First-principles data

| Compound | Symmetry | Case | Theory | Remark | V/N [Å³/atom] | measured |
|---|---|---|---|---|---|---|
| Zr3W3C5 | Cm | +1% biaxial strain in the (001) plane | rev-vdW-DF2 | - | 12.7 | - |
| NiTiSrAs$_{2}$ | F222 | - | MACE-MPA-0 (machine-learned potential) | - | 20.6 | - |
| BaMgBiTaO6 | F-43m | - | r²SCAN | - | 13.0 | - |
| Ti2Cu3Ni | Cmmm | - | HSE | - | 13.2 | - |
| RuTa$_{15}$ | Pm$\bar{3}$m | 5 GPa | PET-OMAD-S (machine-learned potential) | - | 16.9 | - |
| L12 Pt3In | Pm-3m | +1.6% uniaxial strain along [110] | MS2 | - | 15.9 | unstrained Pt3In (Pm-3m): volume 15.86 Å³/atom (diffraction) |
| Zr$_{3}$GeO | Cmcm | - | GGA-PBEsol | - | 16.4 | - |
| C$_{7}$H$_{10}$O$_{5}$ | P1 | - | MACE-MPA-0+D3(BJ) (machine-learned potential) | - | 9.4 | volume 8.71 Å³/atom (100 K, diffraction) |
| WGdO$_{4}$ | Cmmm | - | MACE-MPA-0 (machine-learned potential) | - | 14.0 | - |
| Al$_{5}$PtCo$_{4}$ | P4/mmm | -1.6% equibiaxial strain in (001) | SevenNet-l3i5 (machine-learned potential) | - | 12.1 | - |
| Zn$_{2}$Cd$_{3}$STe$_{4}$ | R3m | - | HSE | - | 30.9 | - |
| L1₁-ordered CuPt | - | - | PET-OMAD-S (machine-learned potential) | - | 13.4 | - |
| AlHBrI | P$\bar{3}$m1 | - | r2SCAN+D3(BJ) | - | 20.2 | - |
| C22H12N2O2S | P-1 | at 4 GPa | rVV10 | - | 8.5 | C22H12N2O2S (P-1) at ambient pressure: volume 10.21 Å³/atom (173 K, diffraction) |
| AgF$_{2}$H | R$\bar{3}$m | - | PET-OMat-S+D3(BJ) (machine-learned potential) | - | 14.4 | - |
| AlGaNSb | Pmn2$_{1}$ | - | rev-vdW-DF2 | doubtful: the cell's symmetry or starting geometry may have kept it from a lower structure | 18.6 | - |
| NbTaPbO$_{6}$ | P1 | - | SevenNet-l3i5 (machine-learned potential) | - | 15.4 | - |
| HfLu$_{2}$SrO$_{6}$ | R$\bar{3}$ | - | LAK | - | 15.2 | - |
| PbGeBr$_{4}$ | P2/m | - | SCAN+rVV10 | - | 32.0 | - |
| Mg3Cu3As4 | P-43m | - | PET-OMat-S (machine-learned potential) | - | 20.3 | - |
| Pd$_{3}$Au | Cmmm | - | GGA-PBEsol | - | 15.2 | - |
| stannite CdCu$_{2}$SiTe$_{4}$ | - | - | GGA-PBEsol | - | 27.2 | - |
| Hg$_{2}$GeTe$_{4}$ | I$\bar{4}$2m | - | HSE | - | 35.2 | - |
| Ti$_{3}$Sr$_{2}$BaO$_{9}$ | P$\bar{3}$m1 | uniaxially strained by +1.6% along [11$\bar{2}$0] | r²SCAN | - | 12.4 | - |